{"formula": "lutetium copper oxide LuCuO3", "sg": "Cmcm", "xc": "r2SCAN+U+rVV10", "remark": "the magnetic order is undecided", "largest atomic moment [μB]": 0.37, "magnetisation [T]": 0.13, "size of the spin polarisation at Fermi level [%]": 11, "lead of parallel spins over the best other order [meV per magnetic atom]": -0.2}
{"formula": "MgMn3Au2Te12", "sg": "Pm", "xc": "r²SCAN", "density [g/cm³]": 6.67, "energy above competing phases [meV/atom]": 25, "cohesive energy [eV/atom]": 2.85, "states at Fermi level [per eV per atom]": 0.23}
{"formula": "Ge11ISc16", "sg": "P-4", "xc": "r²SCAN", "magnetic moment [μB/atom]": 0.11}
{"formula": "hafnium zinc tin antimonide Hf2ZnSnSb2", "sg": "P-4m2", "xc": "r²SCAN", "density [g/cm³]": 9.76, "cohesive energy [eV/atom]": 4.10, "states at Fermi level [per eV per atom]": 0.563}
{"formula": "Pt8Zn", "sg": "R-3", "xc": "r²SCAN", "formation energy [eV/atom]": -0.16}
{"formula": "Ag2CdSSnTe3", "sg": "Cm", "case": "(0 0 1) surface plane", "xc": "r2SCAN+rVV10", "remark": "may be polar", "surface energy [J/m2]": 0.73}
{"formula": "intermetallic TiAu", "sg": "P4/mmm", "xc": "r²SCAN", "volume [Å³/atom]": 16.9, "experiment": "TiAu (Pm-3m): volume = 17.23 Å³/atom (diffraction)"}
{"formula": "cesium tin telluride Cs2SnTe3", "sg": "C2/m", "xc": "HSE06+D3", "volume [Å³/atom]": 44.0}
{"formula": "barium carbide BaC6", "sg": "P63/mmc", "xc": "r2SCAN+rVV10", "formation energy [eV/atom]": -0.16}
{"formula": "MgAu2F8", "sg": "P21/c", "xc": "HSE06", "calculated band gap [eV]": 4.18}
{"formula": "neodymium silver titanium oxide NdAgTi2O6", "sg": "Pmc21", "case": "Al-for-Ti substitution (Al_Ti)", "xc": "r2SCAN, against HSE06's band edges", "remark": "4f levels left out", "dopant acceptor level above the valence-band top [eV]": 0.80, "defect's deepest level, from the nearer band edge [eV]": 0.80}
{"formula": "C3Cs2Hf4O6Zr2", "sg": "P21/c", "xc": "r²SCAN", "shear modulus [GPa]": 41, "Young's modulus [GPa]": 110}
{"formula": "potassium sodium magnesium chloride K3NaMgCl6", "sg": "R-3c", "xc": "r2SCAN+rVV10", "shear modulus [GPa]": 14, "Young's modulus [GPa]": 36}
{"formula": "Al2Ga3HfLa3O14", "sg": "P321", "xc": "r²SCAN", "density [g/cm³]": 5.93, "energy above competing phases [meV/atom]": 24, "cohesive energy [eV/atom]": 6.35}
{"formula": "NbO4Sb", "sg": "Pnna", "xc": "r²SCAN", "volume [Å³/atom]": 13.8, "experiment": "NbO4Sb (Pna21): volume = 13.47 Å³/atom (diffraction)"}
{"formula": "intermetallic W2ReRh3", "sg": "Pmma", "xc": "r²SCAN", "formation energy [eV/atom]": -0.18}